Simulation summary

ordered Ga0.5In0.5P0.5As0.5 (Ima2, no. 46) by r²SCAN => energy relative to the Pmm2 order 6.701 meV/atom
CuVF6 (R-3, no. 148), on the lattice of CrVF6 by PBEsol => largest spin moment on one atom 0.372 μB
HgZn2Te3 (Cc, no. 9) by PET-OMat-S (machine-learned potential) => volume 31.8 Å³/atom
Ag3PrBi2 (P-3m1) by PBEsol+SOC => density of states within about 0.2 eV of the Fermi level 1.430 states/eV per atom, largest spin moment on one atom 2.026 μB, largest orbital moment on one atom, in size 2.495 μB
Rh3Al3Si (R-3m) by r²SCAN => volume 14.4 Å³/atom
Sc2MnAgC (P4/mmm, no. 123), +2.25% shear strain between [001] and [110] by MVS => net moment 0.00 μB/atom
fluorite-type PtSn2 (Fm-3m, no. 225), -0.75% biaxial strain in the (111) plane by HISS+SOC => density of states within about 0.2 eV of the Fermi level 0.267 states/eV per atom, mean Fermi velocity 9.440 10⁵ m/s, energy relative to the unstrained cell 1.365 meV/atom, mean in-plane stress, positive in tension -1.280 GPa
TaV2C2 (R-3m) by WC => density of states within about 0.2 eV of the Fermi level 0.536 states/eV per atom
ordered AuCd0.5Zn0.5 (P4/mmm, no. 123), started as P4/mmm by SCAN => density of states within about 0.2 eV of the Fermi level 0.229 states/eV per atom, mean Fermi velocity 13.29 10⁵ m/s
Zr2O (P42/mnm, no. 136) by LDA => volume 15.2 Å³/atom
GaNbF8 (Cmmm) by rSCAN (remark: doubtful: it includes the strain energy of another functional's geometry) => energy of formation -2.98 eV/atom
Fr3CsBrCl3 (Amm2, no. 38) by DD-r²SCANH => computed smallest direct gap 7.245 eV, median energy of the optical transitions 13.87 eV
Zr2AlO5 (Cmcm) by LDA => density of states within about 0.4 eV of the Fermi level 0.257 states/eV per atom
In2Au4BiSb (Amm2, no. 38), -0.8% uniaxial strain along [010] by r²SCAN => density of states within about 0.4 eV of the Fermi level 0.369 states/eV per atom, uniaxial stress, positive in tension -0.346 GPa
A15 trimolybdenum silicide (Pm-3n, no. 223), -1.5% uniaxial strain along [001] by r²SCAN => volume 14.5 Å³/atom; vs experiment: unstrained Mo3Si (Pm-3n): volume 14.61 Å³/atom (diffraction)
ZrTi2Pt2NiGe3 (Cm, no. 8) by HSE06 => lattice constant a 13.79 Å, lattice constant b 4.178 Å, lattice constant c 5.942 Å, density 9.158 g/cm³, mean distance to the nearest neighbour 2.492 Å
Cu2ZnSnSTe3 (Cm, no. 8) by r²SCAN => energy of formation -0.33 eV/atom
Ga6AlP6Sb (R3m) by PET-OMat-S (machine-learned potential) => volume 22.0 Å³/atom
BaGd2S3 (C2/m) by HISS => computed band gap 0.00 eV
NbMoCN (P3m1, no. 156) by HSE06 => density of states within about 0.2 eV of the Fermi level 0.229 states/eV per atom
KMn4As3 (P4/mmm, no. 123) by PET-OMat-S (machine-learned potential) (remark: doubtful: it relaxed to a cell whose proportions differ from the given one's by over 8%) => lowest optical phonon at the zone centre (negative if imaginary) 72.62 cm⁻¹
Zr12In2SnBi (Fm-3, no. 202) by PET-MAD-S 1.6 (machine-learned potential) => lowest optical phonon at the zone centre (negative if imaginary) 84.72 cm⁻¹
SnPt2Se6 (C2/m) by r²SCAN+rVV10 => hole mass (harmonic mean over directions) 0.489 m_e
La2Au6Tl (P-3m1, no. 164) by optB88-vdW => volume 23.2 Å³/atom
TaCoNiAl5 (Pmm2, no. 25) by HSE06 => density of states within about 0.2 eV of the Fermi level 0.306 states/eV per atom, shear modulus (Hill average) 78.05 GPa, Young's modulus (Hill average) 199.0 GPa, Poisson's ratio (Hill average) 0.275, longitudinal speed of sound in a polycrystal 6.214 km/s, transverse speed of sound in a polycrystal 3.463 km/s
C6H12N2PdS4 (P-1), -3% biaxial strain in the (100) plane, other dimensions held by rVV10 => hole mass (harmonic mean over directions) 2.147 m_e, energy relative to the unstrained cell 2.909 meV/atom, mean in-plane stress, positive in tension -1.595 GPa
CsNaPdSi2 (P-6m2) by SevenNet-0 (machine-learned potential) => volume 37.9 Å³/atom
VCrGaC (P63mc, no. 186) by PBEsol+DMFT => largest lasting moment of a d shell in the paramagnet 0.329 μB, largest instantaneous moment of a d shell 1.955 μB, mass enhancement of the quasiparticles 1.272
Ba3MnBi2O9 (P-3m1) by TM => volume 14.9 Å³/atom
Cu2ZnSnSe2Te2 (C2, no. 5) by SG4 (remark: doubtful: it includes the strain energy of another functional's geometry) => energy of formation -0.23 eV/atom
AgCuBi2O2Se2 (P-4m2) by AM05 (remark: doubtful: the gap is so narrow that the bands may be inverted) => hole mass (harmonic mean over directions) 0.457 m_e
AuGaSeTe (R3m, no. 160) by HISS+SOC => computed band gap 0.00 eV